First-principles data

## YGaAl2O6 (R3)
DFT (PBE) results
remark: doubtful: it includes the strain energy of another functional's geometry
enthalpy of formation: -2.77 eV atom⁻¹

## ScAlO3 (Cm)
vdW-DF2 results
enthalpy of formation: -3.57 eV atom⁻¹

## CdHg5Se6 (C2)
PET-OMat-S (machine-learned potential) results
enthalpy of formation: -0.23 eV atom⁻¹

## TaWS2Se2 (P-6m2)
DFT (LDA) results
remark: doubtful: it includes the strain energy of another functional's geometry
enthalpy of formation: -0.92 eV atom⁻¹

## CdZn2Te3 (Imm2)
DFT (LDA) results
remark: doubtful: it includes the strain energy of another functional's geometry
enthalpy of formation: -0.34 eV atom⁻¹

## TaAlB4 (Pmmm)
DFT (PBEsol) results
remark: doubtful: it includes the strain energy of another functional's geometry
enthalpy of formation: -0.34 eV atom⁻¹

## wurtzite AlN
PBEsol+D3(BJ) results
remark: doubtful: it includes the strain energy of another functional's geometry
enthalpy of formation: -1.50 eV atom⁻¹
experiment: formation enthalpy = -318.4 kJ/mol (wurtzite, 300 K)

## MgCd2ZnO4 (P3m1)
DFT (PBEsol) results
enthalpy of formation: -1.51 eV atom⁻¹

## LiPbTiH6 (P4/nmm)
AM05 results
remark: doubtful: it includes the strain energy of another functional's geometry
enthalpy of formation: 0.13 eV atom⁻¹

## Sn3SrNb2O9 (P-3m1)
BLYP results
remark: doubtful: it includes the strain energy of another functional's geometry
enthalpy of formation: -2.15 eV atom⁻¹

## WFe (Cmmm)
PET-OMat-S (machine-learned potential) results
enthalpy of formation: 0.16 eV atom⁻¹

## Ru2Cl3Br3 (Amm2)
rev-vdW-DF2 results
enthalpy of formation: -0.62 eV atom⁻¹

## Mg2HgO3 (Immm)
DFT (PBE) results
enthalpy of formation: -1.74 eV atom⁻¹

## ordered Sn1.5Ge1.5N4 (R-3m)
PBE+D3(BJ) results
remark: doubtful: it includes the strain energy of another functional's geometry
enthalpy of formation: 0.04 eV atom⁻¹

## TiO (P6_3/mmc)
DFT (PBE) results
remark: doubtful: it includes the strain energy of another functional's geometry
enthalpy of formation: -2.58 eV atom⁻¹
experiment: TiO (cubic, Fm-3m): formation enthalpy = -519.7 kJ/mol, or -2.693 eV/atom (298 K)

## Sr2HfTiO6 (P4/mmm)
DFT (PBEsol) results
remark: doubtful: it includes the strain energy of another functional's geometry
enthalpy of formation: -3.28 eV atom⁻¹

## PbCdSeTe (Pmm2)
PET-OMat-S (machine-learned potential) results
enthalpy of formation: -0.40 eV atom⁻¹

## BaSc2ZrS4 (C2/m)
DFT (PBE) results
enthalpy of formation: -1.71 eV atom⁻¹

## KAg2Cl3 (Immm)
SevenNet-l3i5 (machine-learned potential) results
enthalpy of formation: -0.96 eV atom⁻¹

## Sn3ZnO4 (C2/m)
rev-vdW-DF2 results
enthalpy of formation: -1.29 eV atom⁻¹

## Li2AgAl3O6 (C2/m)
SevenNet-l3i5 (machine-learned potential) results
enthalpy of formation: -2.34 eV atom⁻¹

## NiPt (R-3m)
DFT (PBE) results
enthalpy of formation: 0.00 eV atom⁻¹
experiment: NiPt (P4/mmm): formation enthalpy = -19 kJ/mol (298 K, calorimetry)

## MnCoAgSn (F-43m)
SevenNet-l3i5 (machine-learned potential) results
enthalpy of formation: 0.14 eV atom⁻¹

## InBi (F-43m)
DFT (r2SCAN) results
enthalpy of formation: -0.08 eV atom⁻¹

## Na4CrAuO5 (Cmcm)
PBE+U results
enthalpy of formation: -1.63 eV atom⁻¹

## WMo2NbSe8 (P-6m2)
PBE+D3(BJ) results
enthalpy of formation: -0.69 eV atom⁻¹

## Ge4NF4Cl (Cm)
rVV10 results
enthalpy of formation: -1.39 eV atom⁻¹

## LuSi2TaO8 (I-4)
MACE-MPA-0 (machine-learned potential) results
enthalpy of formation: -3.09 eV atom⁻¹

## KLaZr2O6 (Amm2)
DFT (PBEsol) results
enthalpy of formation: -3.31 eV atom⁻¹

## Ti9Nb (P-6m2)
DFT (PBEsol) results
enthalpy of formation: 0.03 eV atom⁻¹

## WSbO4 (I4_1/a)
LAK results
remark: doubtful: it includes the strain energy of another functional's geometry
enthalpy of formation: -1.70 eV atom⁻¹

## Ni3AgCuIn (P-6m2)
DFT (LDA) results
remark: doubtful: it includes the strain energy of another functional's geometry
enthalpy of formation: 0.19 eV atom⁻¹